| crystal | space group | case | theory | remark | result | experiment |
|---|---|---|---|---|---|---|
| BaPbTi3O8 | Cm | - | SevenNet-l3i5 (machine-learned potential) | - | frequency of the highest optical mode at Γ in the computed cell 651.1 cm-1 | - |
| Mg2Cd3Te5 | I-4m2 | +0.8% uniaxial strain parallel to [100] | r2SCAN | - | ε(0) 9.2 | - |
| CsRb2Br3F6 | C2/m | - | PBEsol+D3 | - | average electron effective mass 1.16 m_0 | - |
| Cs4Mg2Zn2As3P | Fmm2 | - | HSE12s | - | calculated energy gap 1.28 eV | - |
| HgPtCl6 | C2/m | -1.5% uniaxial strain parallel to [001] | rVV10 | without LO-TO splitting | top zone-centre optical mode 311 cm-1 | - |
| Ba3La | Pm-3m | - | PBEsol | - | volume per atom 48.0 Å^3/atom | - |
| gamma-nitrogen (N) | - | under 2 GPa | r²SCAN+D3(BJ) | - | calculated direct band gap 7.288 eV | N2 (Pa-3): optical gap 8.5 eV (film, 6 K, VUV absorption) |
| MgCdSn2As4 | I-4 | - | SevenNet-l3i5 (machine-learned potential) | without LO-TO splitting | top zone-centre optical mode 265 cm-1 | - |
| Pb2SeTe | P4/nmm | +2.4% biaxial strain in the (001) plane | HSE06 | - | lowest zone-centre optic mode frequency (negative when imaginary) -62.06 cm-1 | - |
| TiMoSi3C5 | P3m1 | - | SevenNet-0 (machine-learned potential) | without LO-TO splitting | top zone-centre optical mode 775 cm-1 | - |
| Ti6NbAlC4 | P-6m2 | - | r²SCAN+D3(BJ)-ATM+SOC | - | electronic density of states near the Fermi level (within about 0.4 eV) 0.446 states/eV per atom | - |
| MgZn2O3 | I4/mmm | (001) in-plane biaxial strain of +1.5% | rigid-ion Morse (force field) | - | volume per atom 9.4 Å^3/atom | - |
| AlPSSe3 | P1 | - | PBEsol | - | harmonic average of the effective mass of holes over crystal directions 0.714 m_0; G_VRH 14.23 GPa; E_Hill 35.15 GPa; Poisson's ratio ν_H in the Hill approximation 0.235; aggregate compressional wave velocity V_P 3.341 km/s | - |
| BaY2Se3 | P-3m1 | - | PBEsol | without LO-TO splitting | top zone-centre optical mode 203 cm-1 | - |
| CaLuGaSi | Amm2 | - | r2SCAN | - | calculated energy gap 0.00 eV | - |
| TlCaRhI6 | P312 | - | HSE06 | without LO-TO splitting | top zone-centre optical mode 203 cm-1 | - |